compound, space group, case, method, computed band gap [eV], lab value
AgCu2In, F-43m, at 6 GPa, GGA-PBEsol, 0.00, -
BeCd2S2Se, #156, -, PBE0@PBE, 2.57, -
Co4VZrSi4, C2/m, -, GGA-PBEsol, 0.00, -
AlBaHSi, #156, +1% biaxial strain in the (0001) plane, revPBE, 0.70, -
cubic strontium titanate, -, +2.4% uniaxial strain along [111], GW (G₀W₀@LDA), 3.36, "unstrained SrTiO3 (perovskite, Pm-3m): band gap = 3.25 eV (indirect)"
theta-alumina, #12, -, HSE06@PBE, 6.49, band gap = 7.4 eV (θ)
chalcopyrite AgGaS2, I-42d, at 2 GPa, BLYP, 0.83, AgGaS2 (I-42d) at ambient pressure: band gap = 2.64 eV (optical absorption edge)
2H-silicon carbide, #186, +2% biaxial strain in the (11-20) plane, GW (G₀W₀@PBE), 2.91, "unstrained SiC (2H, P63mc): band gap = 3.2 eV"